Computed values

With WC, we obtain for O6 Pb1 Sn1 Sr2 [P4/mmm] (at 5 GPa) a calculated minimum direct energy gap of 0.290 eV.
Calculations on Na2TiMoO6 [R3] with GW (G0W0@PBE) yield a calculated minimum direct energy gap of 3.293 eV.
Calculations on ordered GaSe0.5S0.5 [P63mc] (-0.5% biaxial strain in the (0001) plane) with GW (G0W0@PBE) yield a calculated minimum direct energy gap of 2.413 eV.
With GGA-PBEsol, we obtain for Zr3Si3N8 [P31c] a calculated minimum direct energy gap of 2.197 eV.
Calculations on SnZrO3 [Pm-3m] (started as Pm-3m) with GGA-PBEsol yield a calculated minimum direct energy gap of 1.698 eV.
With GLLB-SC, we obtain for SiGe [P3m1] (at 1 GPa) a calculated minimum direct energy gap of 0.914 eV.
With GGA-PBE, we obtain for K5 Li1 S3 [P-62m] a calculated minimum direct energy gap of 1.662 eV.
Calculations on Ga1 O3 Sc1 [R3c] (at 2.5 GPa) with GGA-PBE yield a calculated minimum direct energy gap of 3.846 eV.
With PBE+D3(BJ), we obtain for Al3PAs2 [P3m1] (at 3 GPa) a calculated minimum direct energy gap of 2.321 eV.
With GLLB-SC, we obtain for ordered Sn0.5Si0.5C [P3m1] (-2.25% biaxial strain in the (0001) plane, other dimensions held) a calculated minimum direct energy gap of 3.112 eV.
Calculations on Se [P3121] with HSE06@PBE yield a calculated minimum direct energy gap of 1.072 eV. Measurements on Se (P3121) find a smallest direct gap of 1.95 eV (at an unstated temperature).
With HSE06@PBE, we obtain for a two-dimensional structure of S2 Sb2 Sn1 Te2 (-1% biaxial strain in its plane) a calculated minimum direct energy gap of 0.557 eV.
Calculations on Bi3 Sb1 Se3 Te3 [Pm] with PBE+rVV10L yield a calculated minimum direct energy gap of 0.309 eV.
With WC, we obtain for Cs2Sn2Br3I3 [Pmmm] (+1.5% biaxial strain in the (001) plane) a calculated minimum direct energy gap of 0.462 eV. Experiment gives unstrained Cs2Sn2Br3I3 (alloy, Pm-3m) a band gap of 1.56 eV (diffuse reflectance).
With HSE06 hybrid DFT, we obtain for baddeleyite-type TiO2 (+3% biaxial strain in the (100) plane) a calculated minimum direct energy gap of 3.834 eV. In experiments on unstrained TiO2 (anatase, I41/amd), the smallest direct gap is 3.5 eV.
Calculations on InGaAl2Se6 [Cm] (+2.4% biaxial strain in the (001) plane) with DFT-LDA yield a calculated minimum direct energy gap of 1.253 eV.